Simulation summary

PbGe2SiO8 [C2] (in the unit cell of SnGe2SiO8) was studied in DFT-PBEsol, where its calculated minimum direct band gap equals 1.747 eV.
GaCuSTe [Amm2] was studied in DFT-PBEsol, where its density of states within about 0.4 eV of the Fermi energy equals 0.216 states/eV per atom and its energy relative to the I212121 ordering equals 57.18 meV/atom.
Within DFT-PBE, Ni4GeSi3 [R3] (remark: doubtful: it includes the strain energy of another functional's geometry) is found to have a formation energy from the elements of -0.28 eV/atom.
Within MACE-MPA-0 (machine-learned potential), GaTa2 [P63/mmc] is found to have a Voigt–Reuss–Hill shear modulus of 69.74 GPa, a Hill-averaged Young's modulus of 187.7 GPa, an elastic modulus C11 of 332.0 GPa, an elastic modulus C12 of 204.6 GPa, an elastic modulus C13 of 96.19 GPa and an elastic modulus C33 of 373.6 GPa.
Cr3Si [Pm-3n] was studied in DFT (LDA), where its density of states within about 0.2 eV of the Fermi energy equals 0.714 states/eV per atom.
Within optB86b-vdW, WGeSi2O8 [Pmmm] (remark: doubtful: it includes the strain energy of another functional's geometry) is found to have a formation energy from the elements of -2.24 eV/atom.
Within DFT-PBE, rhombohedral TiBaO3 is found to have a static dielectric constant of 32.7. In the lab, it shows a static permittivity of 500 (trigonal perovskite, 173 to 203 K, approximate, below 100 MHz).
PtIrSi2 [Pmn21] (under uniaxial strain of -2.25% in the [010] direction) was studied in DFT-PBEsol, where its distance from platinum to the furthest atom in its first coordination sphere equals 3.001 Å and its average transverse strain equals 0.612 %.
Sn2GeSiO8 [Cmmm] was studied in DFT-HSE06, where its calculated minimum direct band gap equals 2.851 eV.
Within PBE+D3(BJ), CdSn3O4 [Pmm2] (at 1.5 GPa) (remark: doubtful) is found to have a density of states within about 0.2 eV of the Fermi energy of 0.101 states/eV per atom.
LuLaO3 [P3m1] was studied in TPSS, where its volume equals 14.5 Å³/atom.
Within PW91, Pb2Sn6SSe5Te2 [Pm] is found to have a calculated minimum direct band gap of 0.956 eV.
AlScYN3 [P3m1] was studied in DFT-PBEsol, where its volume equals 11.2 Å³/atom.
rutile-type SiO2 (at 8 GPa) was studied in PBE+D3(BJ), where its density equals 4.322 g/cm³, its mean nearest-neighbor separation equals 1.760 Å and its shortest interatomic distance involving Si equals 1.760 Å. As measured, SiO2 (stishovite (rutile structure), P42/mnm) at ambient pressure has a density of 4.29 g/cm³ (298 K).
MgZn2O3 [Cm] (on the lattice of CdZn2O3) was studied in DFT-PBEsol, where its conduction-band effective mass equals 0.20 m0.
Within DFT-PBE, rhombohedral Al4C3 [R-3m] (+3.6% (11-20) biaxial strain, out-of-plane dimension fixed) (remark: without LO-TO splitting) is found to have a highest optical phonon frequency at Γ of 753 cm^-1. Experiment gives Al4C3 (R-3m) a highest zone-centre phonon of 864 cm⁻¹ (the highest of six Raman-active modes, at room temperature, by Raman spectroscopy, on a powder).
Within DFT-r2SCAN, VCaLiO4 [Cmcm] is found to have a largest local magnetic moment (spin contribution) of 0.000 μ_B.
Within DFT-PBE, InAl2P3 [Imm2] is found to have a calculated Eg of 1.60 eV.
Within DFT-PBE, rutile WO2 [P42/mnm] is found to have a wavenumber of the lowest-lying optical phonon at the Brillouin zone centre (negative if imaginary) of 142.9 cm^-1.
Within DFT-PBE, CSi3O8 [P3] is found to have a direction-averaged hole mass mh (harmonic mean) of 1.791 m0.
Within DFT-PBE, MnNi2Zn [Pmmm] is found to have a density of states within about 0.2 eV of the Fermi energy of 0.444 states/eV per atom, an average electron speed at the Fermi level of 4.496 10⁵ m/s, a spin polarization near the Fermi level of 4.78 % and a largest local magnetic moment (spin contribution) of 3.311 μ_B.
ZnCdMg2O4 [Cm] was studied in DFT-HSE06 (remark: doubtful: it includes the strain energy of another functional's geometry), where its energy relative to the P4/mmm ordering equals -35.94 meV/atom.
Within B3LYP, cubic CaF2 is found to have a calculated minimum direct band gap of 10.04 eV. As measured, it has a smallest direct gap of 12.1 eV (far-UV reflectance).
Within DFT (LDA), Pt is found to have a bulk modulus of 308 GPa. Measurements on it find a bulk modulus of 277 GPa (isothermal).